Calculated properties

2H-WS2 [P6_3/mmc] by TASK -> calculated energy band gap 1.33 eV [measured: band gap 1.35 eV (2H, single crystal, 300 K, indirect, optical absorption)]
Pt4VMnNb2 [Cmmm] by HSE -> average DOS within approximately ±0.2 eV of the Fermi level 0.403 states/eV per atom, degree of spin polarisation around EF -19.59 %, largest atomic spin magnetic moment 4.146 μB
SnAl4O8 [C2/m] by r²SCAN (remark: doubtful) -> orientationally averaged effective hole mass (harmonic average) 3.951 m₀
CsScGeBr3Cl3 [P1], on the lattice of RbScGeBr3Cl3 by HSE -> calculated minimum direct energy gap 4.027 eV
PbFCl-type ZrOS by OFR2 -> volume 13.6 Å³ per atom [measured: ZrOS (P213): volume 15.40 Å³/atom (diffraction)]
PtNi [P4/mmm], in the unit cell of RuPt by r²SCAN+SOC -> average DOS within approximately ±0.2 eV of the Fermi level 1.219 states/eV per atom, largest atomic spin magnetic moment 0.979 μB, maximum magnitude of the site-projected orbital moment 0.078 μB [measured: unstrained Ni0.5Pt0.5 (alloy, Fm-3m): ordered moment 0.28 μB (for Ni, magnetic diffuse neutron scattering)]
InTiHf3 [Imm2], uniaxial strain ∥ [100]: +2% by r²SCAN (remark: without LO-TO splitting) -> highest Γ-point phonon frequency 222 cm⁻¹
CaSiO2S [P4mm] by RPA@r²SCAN -> formation energy from the elements -2.48 eV per atom
RbK2ReO4 [I-4], -1.6% biaxial strain in the (001) plane by GGA-PBEsol (remark: without LO-TO splitting) -> highest Γ-point phonon frequency 859 cm⁻¹
GaAl3BAs5 [R3m] by r²SCAN -> orientationally averaged effective hole mass (harmonic average) 0.180 m₀
Sn3C5 [P-43m] by GGA-PBEsol -> average DOS within approximately ±0.4 eV of the Fermi level 0.240 states/eV per atom, VRH shear modulus G 87.87 GPa, Young's modulus (Voigt–Reuss–Hill average) 224.5 GPa, maximum zone-centre phonon frequency ω_max of the modelled cell 680.2 cm⁻¹, mixing enthalpy (reference states: C and Sn, both in space group Fd-3m) 1141 meV atom⁻¹, Poisson's ratio (Voigt–Reuss–Hill average) 0.277
Pt5Rh [P2/m] by r²SCAN -> unit-cell parameter a 3.911 angstrom, b lattice parameter 3.913 angstrom, lattice constant c 6.209 angstrom, mass density 19.85 g/cm³, mean nearest-neighbour distance 2.757 angstrom, average distance between Rh and its 12 nearest neighbours 2.761 angstrom